Calculated properties

* ScTaPb2 [Amm2, #38]: DFT (PBEsol) formation energy 0.16 eV per atom
* VSe2, 2D form, ε_biax = +0.8% in plane: DFT (PBEsol) (remark: not the ground state) mean distance to the nearest neighbour 2.462 Å, height between the outermost atoms 3.137 Å, shortest distance from V to its first shell of neighbours 2.462 Å, longest distance from V to its first shell of neighbours 2.462 Å
* ordered NiSi0.25Ge0.75 [Pm, #6], +2% (010) biaxial strain: DFT (PBEsol) density of states within about 0.2 eV of the Fermi level 0.348 states/eV per atom
* GaAl6SbAs6 [Cm, #8]: GFN1-xTB (tight binding) volume 22.5 Å³ per atom
* MnGe4Se2Te3 [I4mm, #107]: DFT (PBE) computed band gap 0.00 eV
* beta-V2O5: PBE0+D3(BJ)-ATM computed band gap 3.63 eV [measured: V2O5 (orthorhombic layered (Pmmn)): optical gap = 2.3 eV (single crystal, 300 K, transmission EELS)]
* TiWCu4 [F-43m, #216]: PET-OMat-S (machine-learned potential) shear modulus (Hill average) 61.93 GPa, Young's modulus (Hill average) 164.6 GPa, elastic constant C11 249.2 GPa, elastic constant C12 116.4 GPa, elastic constant C44 59.13 GPa, Poisson's ratio (Hill average) 0.329
* ordered Ge0.875Si0.125 [Pmm2, #25]: DFT-LDA (remark: without LO-TO splitting) highest zone-center phonon frequency 397 cm⁻¹
* ordered Ge1.5Si1.5N4 [Imm2, #44], uniaxially strained by -3% along [100]: PET-OMat-S (machine-learned potential) volume 9.1 Å³ per atom
* wurtzite Si0.5Ge0.5 [P63mc, #186]: DFT (PBEsol) computed smallest direct gap 0.388 eV
* CdZnW2O8 [P2, #3], uniaxially strained by +2% along [010]: DFT (PBEsol) longest distance from Cd to its first shell of neighbours 2.360 Å, mean transverse strain -0.573 %
* rhombohedral perovskite KNbO3: PET-OMAD-S (machine-learned potential) volume 12.9 Å³ per atom [measured: KNbO3 (P4mm): volume = 12.98 Å³/atom (diffraction)]
* ordered Sn0.75Si0.25O2 [Cmmm, #65]: DFT (PBE) lattice constant a 6.595 Å, lattice constant b 6.614 Å, lattice constant c 6.214 Å, density 6.275 g/cm³, mean distance to the nearest neighbour 1.929 Å, shortest distance from O to its first shell of neighbours 1.841 Å
* NaInCl4 [R-3m], at 4.5 GPa: DFT (PBEsol) change in volume -10.08 %
* InSbSe3 [R3m, #160]: PBE+D3(BJ) lattice constant a 4.010 Å, lattice constant c 27.68 Å, density 6.119 g/cm³, mean distance to the nearest neighbour 2.769 Å [measured: InSbSe3 (α, orthorhombic): density = 6.11 g/cm³ (calculated from lattice parameters)]
* ordered PbS0.375Se0.625 [P2/m, #10]: r2SCAN meta-GGA formation energy -0.67 eV per atom
* NbP [I41md, #109], +3% (110) biaxial strain: DFT (PBE) lowest optical phonon at the zone centre (negative if imaginary) 167.1 cm⁻¹
* CoCu2Al2 [R3m], +1% biaxial strain in the (0001) plane: DFT (PBE) net magnetic moment 0.18 μB per atom
* MnTe [P63/mmc, #194], +1% (11-20) biaxial strain: MACE-MPA-0 (machine-learned potential) volume 24.2 Å³ per atom [measured: unstrained MnTe (Fm-3m): volume = 26.73 Å³/atom (diffraction)]
* InAs: PET-OMAD-S+D3(BJ) (machine-learned potential) (remark: without LO-TO splitting) highest zone-center phonon frequency 218 cm⁻¹ [measured: highest zone-centre phonon = 217.3 cm⁻¹ (zinc blende, 300 K, Raman)]
* Y2Sc4AlN7 [Imm2, #44], uniaxially strained by +3% along [100]: DFT (PBE) volume 12.4 Å³ per atom
* V2CrN3 [Immm, #71]: DFT-LDA (remark: doubtful: it includes the strain energy of another functional's geometry) formation energy -1.40 eV per atom
* TaWS3Se [P3m1, #156]: TPSS (remark: doubtful: it includes the strain energy of another functional's geometry) formation energy -0.82 eV per atom
* wurtzite MgTe: PET-OMAD-S+D3(BJ) (machine-learned potential) (remark: without LO-TO splitting) highest zone-center phonon frequency 271 cm⁻¹
* Co2NiCu [I4/mmm, #139]: PET-OMat-S (machine-learned potential) bulk modulus 183 GPa
* Sb2AlP3 [P-6m2, #187]: WC volume 25.1 Å³ per atom
* In3AlP3As [P3m1], +1.5% uniaxial strain along [0001]: r2SCAN meta-GGA mean transverse strain -0.312 %
* CaZrCo10 [P6/mmm, #191]: DFT (PBE) density of states within about 0.4 eV of the Fermi level 1.349 states/eV per atom, spin polarisation near the Fermi level -71.14 %, largest spin moment on one atom 1.730 μB
* InAl3Sb2As2 [Amm2]: GW (G0W0@PBE) computed smallest direct gap 0.920 eV
* RbTa2O5 [Cmmm]: DFT (PBEsol) volume 12.6 Å³ per atom
* ordered KCl0.5Br0.5 [R-3m, #166], +0.8% (0001) biaxial strain: MACE-MPA-0 (machine-learned potential) energy relative to the unstrained cell 0.379 meV/atom, mean in-plane stress, positive in tension 0.217 GPa
* PbBrI [P3m1, #156], -0.8% (0001) biaxial strain: DFT-LDA (remark: without LO-TO splitting) highest zone-center phonon frequency 135 cm⁻¹